DFT results

We ran PET-OMat-S (machine-learned potential) on 10H-silicon carbide (P3m1, No. 156) (-1.2% strain applied along the [0001] axis) and found that its atomic volume is 10.4 Å³ per atom. Experiment gives unstrained SiC (P3m1) a volume of 10.34 Å³/atom (diffraction).
We ran GFN1-xTB (tight binding) on Ge2Si (Imm2) and found that its shear modulus (VRH average) is 37.01 GPa and its Hill Young's modulus EH is 95.09 GPa.